First-principles data

With r2SCAN meta-GGA, we obtain for Sr2PdPtSb2 (space group Pc, no. 7) a density of 7.401 g/cm³, a mean distance to the nearest neighbour of 2.894 Å, a lattice constant a of 6.382 Å, a lattice constant b of 6.386 Å, a lattice constant c of 8.549 Å and a β of the conventional cell of 111.9 °. With r2SCAN meta-GGA, we obtain for Cu2InScO4 (space group P2/m) (on the lattice of Cu2InAlO4) a theoretical smallest direct gap of 2.060 eV. Calculations on Cs3F2Br (space group P-3m1, no. 164) (-3% isotropic strain within the (10-10) plane) with r2SCAN meta-GGA (remark: without LO-TO splitting) yield a highest zone-center phonon of 203 cm-1. Calculations on MnMo2Al3 (space group Cmmm) with r2SCAN meta-GGA (remark: not the ground state) yield a volume of 14.7 Å³/atom. Calculations on LiLa2C3O9F (space group P-6m2, no. 187) with HSE06 hybrid DFT yield a theoretical smallest direct gap of 5.886 eV. Calculations on Mg3Se2Te (space group Imm2, no. 44) with r2SCAN meta-GGA (remark: without LO-TO splitting) yield a highest zone-center phonon of 294 cm-1. Calculations on In3GaAs2P2 (space group Pmm2) with HSE06 hybrid DFT yield a theoretical band gap of 0.98 eV. Calculations on Fe3Ga (space group Immm, no. 71) (uniaxially strained by +1% along [010]) with HSE06 hybrid DFT yield a magnetic moment of 2.17 μB/atom. With r2SCAN+D3(BJ), we obtain for AgAlSSe (space group Pm, no. 6) a hole mass (harmonic mean over directions) of 0.649 m_e. With BEEF-vdW, we obtain for Ir2AuZn3 (space group P4/mmm, no. 123) a density of states within about 0.4 eV of the Fermi level of 0.369 states/eV per atom. With PET-OMat-S (machine-learned potential), we obtain for Hg3ZnS4 (space group Amm2) (at 2 GPa) (remark: without LO-TO splitting) a highest zone-center phonon of 300 cm-1. Calculations on Mg2Sc2Si2O (space group I4/mmm, no. 139) with SevenNet-l3i5 (machine-learned potential) yield a volume of 18.1 Å³/atom. Calculations on Al5InAs6 (space group P-31m, no. 162) (uniaxially strained by -2% along [1-100]) with HSE03 yield a volume of 18.9 Å³/atom. Calculations on ordered Ba0.5Ca0.5AgTeF (space group P4mm, no. 99) (external pressure of 1 GPa) with HSE06 hybrid DFT yield a theoretical band gap of 2.27 eV. Calculations on GeSi2 (space group P-3m1, no. 164) (external pressure of 2 GPa) with WC yield a theoretical smallest direct gap of 1.200 eV. Calculations on cubic perovskite SrFeO3 (space group Pm-3m, no. 221) with MS-B86bl yield a volume of 11.5 Å³/atom. With r2SCAN meta-GGA, we obtain for ZnRh2 (space group Fd-3m, no. 227) (with the lattice vectors of MgRh2) a spin polarisation near the Fermi level of -41.07 % and a largest spin moment on one atom of 0.294 μB. Calculations on ordered GaP0.25As0.5Sb0.25 (space group I-4, no. 82) with r2SCAN meta-GGA yield a theoretical smallest direct gap of 0.853 eV. Calculations on RbFeF6 (space group R-3m, no. 166) with r2SCAN+rVV10 (remark: doubtful) yield an electron effective mass of 5.60 m_e. With r2SCAN meta-GGA, we obtain for TiPdNi2Ge2 (space group P4mm) a volume of 13.8 Å³/atom. Calculations on YMn2Hg (space group R3m, no. 160) with DFT (PBEsol) (remark: doubtful) yield a lowest optical phonon at the zone centre (negative if imaginary) of 107.5 cm⁻¹. Calculations on ordered Mg0.5Cd0.5S0.5Te0.5 (space group R3m, no. 160) with r2SCAN meta-GGA yield a theoretical smallest direct gap of 1.315 eV. With HISS, we obtain for Nb10CoRh (space group C2/m, no. 12) (remark: doubtful: the cell and its end members may not have kept one structure) an energy of mixing from Nb5Rh and Nb5Co in the Cmmm structure of 2.809 meV/atom. With HSE06 hybrid DFT, we obtain for ordered Mg0.4Cd0.2Zn0.4Se (space group R3m, no. 160) a theoretical band gap of 2.28 eV. With r2SCAN meta-GGA, we obtain for Ta2ZrC2Si (space group I4mm) a density of 9.769 g/cm³, a mean distance to the nearest neighbour of 2.227 Å, a lattice constant a of 3.321 Å, a lattice constant c of 15.57 Å and a mean distance from the Zr site to its 5 nearest neighbours of 2.337 Å. With r2SCAN meta-GGA, we obtain for CdIn2SeTe3 (space group P1, no. 1) a volume of 34.7 Å³/atom. Calculations on TiZrSn2Bi2 (space group P4mm) with DFT (PBEsol) yield a density of states within about 0.2 eV of the Fermi level of 0.518 states/eV per atom, a shear modulus (Hill average) of 56.98 GPa, a Young's modulus (Hill average) of 140.4 GPa, an elastic constant C11 of 147.4 GPa, an elastic constant C12 of 72.92 GPa and an elastic constant C13 of 44.90 GPa. With HSE06 hybrid DFT, we obtain for La2Rh4NiPtB2 (space group I4/mmm, no. 139) an elastic constant C33 of 299.0 GPa, an elastic constant C44 of 46.34 GPa, a Poisson's ratio (Hill average) of 0.338, a longitudinal speed of sound in a polycrystal of 4.987 km/s, a transverse speed of sound in a polycrystal of 2.469 km/s and an elastic Debye temperature of 333.3 K. Calculations on V2ZnN (space group P63/mmc, no. 194) with r2SCAN meta-GGA yield a volume of 11.5 Å³/atom. Calculations on LiTlO (space group R-3m, no. 166) with DFT-LDA (remark: without LO-TO splitting) yield a highest zone-center phonon of 536 cm-1. Calculations on NaBeAs (space group P4/nmm, no. 129) with DFT (PBEsol) yield a volume of 17.1 Å³/atom. In the lab, NaBeAs (P63/mmc) shows a volume of 18.85 Å³/atom (diffraction). With HSE06+D3(BJ), we obtain for TaMoS3Te (space group P3m1, no. 156) a lowest optical phonon at the zone centre (negative if imaginary) of 35.67 cm⁻¹.